We ran r²SCAN+D3(BJ) on rhombohedral ordered Cd0.2Hg0.6Zn0.2S (R3m) and found that its cell volume per atom is 24.2 Å^3/atom.
When rhombohedral ordered In0.2Ga0.8P0.2As0.8 (R3m) (ε_biax = -0.75% in the (0001) plane) is calculated with PET-OMAD-S+D3(BJ) (machine-learned potential), the cell volume per atom is 22.3 Å^3/atom.
We ran DFT-PBEsol on rhombohedral Ba2BiTaO6 (20 GPa) and found that its cell volume per atom is 13.8 Å^3/atom.
We ran DFT-HSE06 on orthorhombic Ga1 Pt1 Sr1 Zn2 (Imm2) and found that its cell volume per atom is 20.7 Å^3/atom.
We ran CHGNet 0.3.0 (machine-learned potential) on orthorhombic Co1 Sn1 (Cmcm) (remark: doubtful: it relaxed to a cell whose proportions differ from the given one's by over 8%) and found that its cell volume per atom is 16.9 Å^3/atom.
When monoclinic Bi1 Ir1 P1 (P2_1/c) is calculated with DFT-HSE06, the cell volume per atom is 19.5 Å^3/atom.
We ran MACE-MPA-0 (machine-learned potential) on rhombohedral ordered MgIn1.5Ga0.5O4 (R-3m) (ε_biax = -1.2% in the (11-20) plane) and found that its cell volume per atom is 12.4 Å^3/atom.
When ZrTe (P4/nmm) (-2.4% biaxial strain in the (001) plane) is calculated with optB88-vdW, the cell volume per atom is 25.9 Å^3/atom. In experiments on unstrained ZrTe (P-6m2), the volume is 23.68 Å³/atom (diffraction).
When tetragonal Ge1 La1 O1 Pd1 (P4/nmm) is calculated with rev-vdW-DF2, the cell volume per atom is 18.1 Å^3/atom.
We ran optB88-vdW on tetragonal Ni1 Sn4 (I4/mmm) (ε_biax = +1.2% in the (001) plane) and found that its cell volume per atom is 25.0 Å^3/atom.
When hexagonal lithium aluminum disulfide (P6_3/mmc) is calculated with DFT-r2SCAN, the cell volume per atom is 19.5 Å^3/atom.
We ran DFT-PBEsol on spinel magnesium gallate and found that its cell volume per atom is 10.5 Å^3/atom.